Computed values

crystal	space group	case	theory	remark	result	experiment
RhCu2Al6	C2/m	-1% uniaxial strain along [100]	PET-OMat-S (machine-learned potential)	-	strain-induced change in total energy 0.621 meV per atom; longitudinal stress in uniaxial tension (+) or compression (−) -1.208 GPa	-
alpha-quartz silica	No. 154	+2% equibiaxial strain in (0001)	PET-OMAD-S+D3(BJ) (machine-learned potential)	-	atomic volume 12.8 A^3/atom	unstrained SiO2 (P3121): volume = 12.56 Å³/atom (diffraction)
Fe5Co2	Fmmm	+2.4% biaxial strain in the (001) plane	r2SCAN	-	mean density of states in a window of roughly ±0.2 eV centred on E_F 0.424 states/eV per atom; spin polarisation in the vicinity of the Fermi level -40.88 %; largest atomic spin magnetic moment 2.722 μB	-
IrTi3Si4	No. 6	-1% equibiaxial strain in (001)	PBEsol	-	mean density of states in a window of roughly ±0.2 eV centred on E_F 0.571 states/eV per atom; strain-induced change in total energy 2.313 meV per atom; half-trace of the in-plane stress tensor (compression negative) -2.482 GPa	-
farringtonite (Mg3P2O8)	-	under +4.5% shear between [100] and [010]	PET-MAD-S 1.6 (machine-learned potential)	-	strain-induced change in total energy 3.011 meV per atom; σ_shear 1.836 GPa	-
Cu2CdSnTe4	I-42m	-	PBE	-	atomic volume 31.9 A^3/atom	-
AlPtTa6	No. 115	cell parameters taken from Mo6PtAl	PBEsol	-	mean density of states in a window of roughly ±0.4 eV centred on E_F 0.791 states/eV per atom	-
kappa-aluminum oxide	-	+1.2% equibiaxial strain in (010)	r2SCAN	-	unit cell dimension a 4.892 Å; unit cell dimension b 8.231 Å; unit-cell parameter c 9.039 Å; ρ 3.722 g/cm3; average nearest-neighbour interatomic distance 1.802 Å; shortest Al–X distance (X in the first shell) 1.749 Å	Al2O3 (Pna21): a = 4.844, b = 8.33, c = 8.955 Å (diffraction, on the paper's own axes); unstrained Al2O3 (κ, Pna21): density = 3.72 g/cm³
ordered Hf0.5Zr0.5N	No. 123	cell parameters taken from HfTiN2	rev-vdW-DF2	-	calculated band gap 0.00 eV	-
NbInO2Te2	No. 4	-1% strain applied along the [001] axis	PET-OMat-S (machine-learned potential)	-	atomic volume 22.8 A^3/atom	-
Co2PtNi2	R-3m	+1.6% biaxial strain in the (0001) plane	PBEsol	-	mean density of states in a window of roughly ±0.2 eV centred on E_F 1.287 states/eV per atom; spin polarisation in the vicinity of the Fermi level -74.54 %; largest atomic spin magnetic moment 1.789 μB; half-trace of the in-plane stress tensor (compression negative) 7.639 GPa	-
Zr2SrPbO6	No. 38	cell parameters taken from BaSrZr2O6	PBEsol	doubtful	hole effective mass m_h* harmonically averaged over directions 1.832 m0	-
Cd3S2Se	No. 156	-	PBEsol	-	unit cell dimension a 4.175 Å; unit-cell parameter c 20.43 Å; ρ 5.172 g/cm3; average nearest-neighbour interatomic distance 2.537 Å; shortest S–X distance (X in the first shell) 2.518 Å; longest S bond length in the first coordination shell 2.535 Å	-
Pt3TeSe5	Cm	-1.6% biaxial strain in the (010) plane	PBE+D3(BJ)	-	calculated band gap 0.00 eV	-
Ta5NbHf4Si6	No. 143	-	PBEsol	-	ρ 11.69 g/cm3; average nearest-neighbour interatomic distance 2.632 Å; unit cell dimension a 7.641 Å; unit-cell parameter c 5.281 Å; mean distance between the niobium site and the 8 closest atoms 2.685 Å	-
TiMoSe4	-	two-dimensional crystal	PBEsol	-	E_vac − E_F 5.05 eV	-
ordered GaTe0.5S0.5	No. 166	-	PBE	-	mean density of states in a window of roughly ±0.2 eV centred on E_F 0.456 states/eV per atom; average electron speed at the Fermi level 8.029 10⁵ m/s	-
tungsten disulfide	-	two-dimensional crystal	optB88-vdW	without LO-TO splitting	maximum zone-center phonon frequency (no LO-TO splitting) 421 cm-1	-
Pb2RbCsBr6	No. 123	-	PBE+D3(BJ)	-	electron effective mass m* 0.20 m0	-
Pd2PtFe	No. 225	external pressure of 8 GPa	r2SCAN	-	magnetic moment 1.03 μB/atom	-
MgHgSe2	R3m	+2% biaxial strain in the (10-10) plane	LDA	doubtful: the gap is so narrow that the bands may be crossed or inverted	calculated band gap 0.08 eV	-
GeSi2N4	No. 6	-	PBE	-	calculated minimum direct energy gap 3.965 eV	-
TaHfC2	No. 123	-	PET-OMat-S (machine-learned potential)	-	lowest zone-centre optic mode frequency (negative when imaginary) 159.1 cm-1	-
GaInZn3O6	No. 160	+3.6% strain applied along the [1-100] axis	PBEsol	-	hole effective mass m_h* harmonically averaged over directions 0.917 m0; strain-induced change in total energy 6.735 meV per atom; longitudinal stress in uniaxial tension (+) or compression (−) 5.199 GPa	-
GaCu3	No. 221	-	SevenNet-0 (machine-learned potential)	-	atomic volume 12.5 A^3/atom	-
TiSiC2	No. 156	+1.6% equibiaxial strain in (11-20)	PBEsol	-	atomic volume 11.8 A^3/atom	-
Pb2BiLiO6	No. 123	-	SevenNet-0 (machine-learned potential)	-	ΔH_f -0.83 eV atom⁻¹	-
FeMnAs	No. 189	external pressure of 6 GPa	PET-OMat-S (machine-learned potential)	-	atomic volume 12.4 A^3/atom	FeMnAs (P-62m) at ambient pressure: volume = 13.38 Å³/atom (diffraction)
15R-silicon carbide	-	-	r2SCAN	-	electron effective mass m* 0.35 m0	electron mass = 1 m_e (15R)
La2CdSnO6	P4/mmm	on the lattice of La2ZnSnO6	PBEsol	-	average nearest-neighbour interatomic distance 2.116 Å; mean distance between the cadmium site and the 6 closest atoms 2.034 Å	-
SnTi2Pb3O9	No. 6	-	LAK	doubtful: it includes the strain energy of another functional's geometry	ΔH_f -2.36 eV atom⁻¹	-
hafnium nitride iodide	-	two-dimensional crystal, +2% equibiaxial in-plane strain	HSEsol	-	VBM depth below vacuum 5.89 eV	-